Computed values

formula & space group & system & theory & remark & result & expt. \\
\hline
KPb$_2$PF$_2$ & P$\bar{6}$m2 & at 2 GPa & HSE06@PBE & - & calculated lowest direct band-gap energy E$_{dir}$ 1.614 eV & - \\
ordered Al$_{0.5}$In$_{0.5}$GaS$_3$ & R3 & +1.5% uniaxial strain along [11-20] & LDA & - & average transverse strain -0.489 % & - \\
HfGeO$_4$ & C2/m & on the lattice of HfTiO4 & PBE0 & - & calculated band gap 5.9 eV & - \\
ordered Ta$_{0.5}$Nb$_{0.5}$N & Fdd2 & - & PET-OMat-S (machine-learned potential) & - & enthalpy of formation -1.2 eV per atom & - \\
fluorite-type CoSi$_2$ & Fm$\bar{3}$m & - & PBE & - & electronic density of states near the Fermi level (within about 0.2 eV) 0.333 states/eV per atom; average band velocity magnitude at E$_F$ 7.627 10⁵ m/s & - \\
TiSi$_5$N$_8$ & I$\bar{4}$ & at 9 GPa & GFN1-xTB (tight binding) & - & V/N 10 Å3/atom & - \\
Bi$_2$MnGeTe$_5$ & P3m1 & - & PBEsol & - & net spin moment 0.6 Bohr magnetons per atom & - \\
rock-salt CaTe & Fm$\bar{3}$m & +1% uniaxial strain along [001] & PBEsol & - & lowest optical phonon frequency at Γ (imaginary shown as negative) 149.9 cm^-1 & - \\
TiSnS$_4$ & - & two-dimensional structure, +1% biaxial strain in its plane & PBEsol & - & electron affinity 6.7 eV & - \\
VMoN$_2$ & P$\bar{3}$m1 & - & r2SCAN & - & electronic density of states near the Fermi level (within about 0.2 eV) 0.479 states/eV per atom; average band velocity magnitude at E$_F$ 4.912 10⁵ m/s & - \\
ordered Ba$_{0.5}$Sr$_{0.5}$TiO$_3$ & P4/mmm & - & PBEsol & - & V/N 12 Å3/atom & - \\
1T-TiTe$_2$ & - & at 1 GPa & LDA & - & electronic density of states near the Fermi level (within about 0.2 eV) 0.483 states/eV per atom; average band velocity magnitude at E$_F$ 4.645 10⁵ m/s & - \\
GeSiN$_2$O & Cc & +0.5% biaxial strain in the (100) plane & PBE & - & V/N 13 Å3/atom & - \\
Ru$_2$IrNiSi$_8$ & P2/m & -0.5% biaxial strain in the (001) plane & PBEsol & - & V/N 14 Å3/atom & - \\
ordered Ga$_{0.75}$Al$_{0.25}$P & Cm & -1.5% biaxial strain in the (001) plane & MACE-MPA-0 (machine-learned potential) & - & total energy per atom referenced to zero strain 4.431 meV per atom; average in-plane normal stress (+ tensile, − compressive) -2.273 GPa & - \\
tetragonal PbTiO$_3$ & - & +1.5% uniaxial strain along [110], other dimensions held & PBE & - & total energy per atom referenced to zero strain 1.798 meV per atom; uniaxial stress σ (positive in tension) 3.087 GPa & - \\
Ba$_2$AgSb & Fm$\bar{3}$m & +1% biaxial strain in the (110) plane & LDA & without LO-TO splitting & ω$_{max}$(Γ) 101 cm^-1 & - \\
GaSb & P4/mmm & on the lattice of AlSb & LDA & without LO-TO splitting & ω$_{max}$(Γ) 112 cm^-1 & GaSb (F-43m): highest zone-centre phonon = 226 cm⁻¹ (by Raman scattering, on a bulk sample) \\
ordered Si$_{2.5}$Ge$_{0.5}$N$_4$ & Cc & -2.4% uniaxial strain along [100] & GFN1-xTB (tight binding) & - & electron band mass 0.98 m_0 & - \\
wurtzite AlN & P6$_3$mc & - & HSE06@PBE & - & calculated band gap 5.5 eV & band gap = 6.02 eV (298 K, direct) \\
Li$_5$PO & F$\bar{4}$3m & - & MACE-MPA-0 (machine-learned potential) & - & lowest optical phonon frequency at Γ (imaginary shown as negative) -215.9 cm^-1 & - \\
Nb$_3$AsP$_2$ & Fdd2 & - & HSE06 & doubtful: it includes the strain energy of another functional's geometry & configurational energy (C2 ordering taken as zero) 4.770 meV per atom & - \\
Zn2SnSiO6 & R3 & +2.4% biaxial strain in the (0001) plane, other dimensions held & r2SCAN & - & average nearest-neighbor distance 1.891 Å; minimum first-shell distance around Sn 2.067 Å; maximum distance from Sn to its first-shell neighbors 2.100 Å & - \\
NbReS$_2$Se$_2$ & R3m & - & LAK & - & electronic density of states near the Fermi level (within about 0.2 eV) 0.623 states/eV per atom & - \\